Al₂CuPt₂MnTi₂ (space group P4̄m2) by r2SCAN -> D(E) averaged from about 0.4 eV below to about 0.4 eV above E_F 0.371 states/eV per atom
Pd₁₂NbTaSc₂ (space group I4/mmm) by MS1 -> D(E) averaged from about 0.4 eV below to about 0.4 eV above E_F 0.399 states/eV per atom
Au4Ga3Sb3 (space group P3m1), Ag substituting for Au (site 3 of 4), 1 in 12 by AM05 -> D(E) averaged from about 0.4 eV below to about 0.4 eV above E_F 0.370 states/eV per atom
Co₄WTa₅ (space group P4/mmm) by PBEsol -> D(E) averaged from about 0.4 eV below to about 0.4 eV above E_F 1.130 states/eV per atom
Co₂MnGe (space group Fm3̄m), As_Co defect, 25% As doping by r2SCAN -> D(E) averaged from about 0.4 eV below to about 0.4 eV above E_F 0.553 states/eV per atom, spin polarization ratio near the Fermi energy -24.97 %, total spin magnetic moment of the cell 10.07 Bohr magnetons, largest local spin magnetic moment μ_spin 3.681 Bohr magnetons
PdCaSi (space group P2₁/c), Co_Pd defect, 1 of 8 replaced by BEEF-vdW -> D(E) averaged from about 0.4 eV below to about 0.4 eV above E_F 0.395 states/eV per atom
Cr₂₃C₆ (space group Fm3̄m), Re_Cr defect (12-fold site), 1 of 23 replaced by r2SCAN -> D(E) averaged from about 0.4 eV below to about 0.4 eV above E_F 0.784 states/eV per atom
Cu2ZnAlGa (space group Fmm2) by PBEsol -> D(E) averaged from about 0.4 eV below to about 0.4 eV above E_F 0.263 states/eV per atom, excess enthalpy over a mechanical mixture of Pmmn Cu₂ZnAl₂ and Pmmn Cu₂ZnGa₂ 1.626 meV atom⁻¹
Sn₂Au₃Sb₂ (space group C2/m) by LDA -> D(E) averaged from about 0.4 eV below to about 0.4 eV above E_F 0.428 states/eV per atom
Ga₇Fe₅Zr (space group C2) by WC -> D(E) averaged from about 0.4 eV below to about 0.4 eV above E_F 0.615 states/eV per atom, spin polarization ratio near the Fermi energy -21.63 %, largest local spin magnetic moment μ_spin 2.308 Bohr magnetons
Pd₃Sr₃Si (space group P1̄), neutral V_Pd defect (next to 3 Si), cell size N_atoms = 28 by AM05 -> D(E) averaged from about 0.4 eV below to about 0.4 eV above E_F 0.500 states/eV per atom
Mo4Cr (space group I4/m), neutral Mo-on-Cr antisite, 25-atom cell by r²SCAN+SOC -> D(E) averaged from about 0.4 eV below to about 0.4 eV above E_F 0.641 states/eV per atom
TiTa₂Sr₃O₉ (space group P3̄m1) by HISS -> D(E) averaged from about 0.4 eV below to about 0.4 eV above E_F 0.201 states/eV per atom
Ru7Ir3 (space group P-6m2), Fe substituting for Ru (site 4 of 4), 4.76% Fe by rVV10 -> D(E) averaged from about 0.4 eV below to about 0.4 eV above E_F 0.921 states/eV per atom, spin polarization ratio near the Fermi energy 1.27 %, largest local spin magnetic moment μ_spin 1.742 Bohr magnetons
Pd₂₅Ge₉ (space group P3̄), Si_Ge defect (8-fold site), 1 of 9 replaced by TASK -> D(E) averaged from about 0.4 eV below to about 0.4 eV above E_F 0.384 states/eV per atom
copper germanium sulfide (space group Imm2), Si_Cu defect, 10% Si doping by PBEsol -> D(E) averaged from about 0.4 eV below to about 0.4 eV above E_F 0.146 states/eV per atom
Cu₂Nb (space group P6/mmm), Hf_Nb defect, 1 of 12 replaced by rMS-RPBEl (remark: doubtful) -> D(E) averaged from about 0.4 eV below to about 0.4 eV above E_F 0.302 states/eV per atom
Ni₃GeSi₂ (space group P2₁/m) by r2SCAN -> D(E) averaged from about 0.4 eV below to about 0.4 eV above E_F 0.302 states/eV per atom
Nb3Au2 (space group I4/mmm) by vdW-DF-cx -> D(E) averaged from about 0.4 eV below to about 0.4 eV above E_F 0.667 states/eV per atom
SnW₂TaS₈, Cl_S defect (next to 3 W) in a sheet, 1 of 32 replaced by WC -> D(E) averaged from about 0.4 eV below to about 0.4 eV above E_F 0.293 states/eV per atom
ZrMoAl6 (space group P4/mmm), Y substituting for Zr, 1 in 4 by PBEsol -> D(E) averaged from about 0.4 eV below to about 0.4 eV above E_F 0.410 states/eV per atom
MoNbS₂Se₂, P_S defect (next to 1 Mo and 2 Nb) in a sheet, 1 of 12 replaced by GFN1-xTB (tight binding) -> D(E) averaged from about 0.4 eV below to about 0.4 eV above E_F 0.613 states/eV per atom
VSrO₂H (space group P4/mmm) by PBEsol -> D(E) averaged from about 0.4 eV below to about 0.4 eV above E_F 0.474 states/eV per atom, spin polarization ratio near the Fermi energy 24.87 %, largest local spin magnetic moment μ_spin 0.936 Bohr magnetons [expt.: ordered moment 1.56 μB (for V)]
Mo5CuAl2 (space group P-4m2), neutral Al-on-Mo antisite (next to 4 Al, 2 Cu and 8 Mo), 32-atom cell by HSEsol -> D(E) averaged from about 0.4 eV below to about 0.4 eV above E_F 0.431 states/eV per atom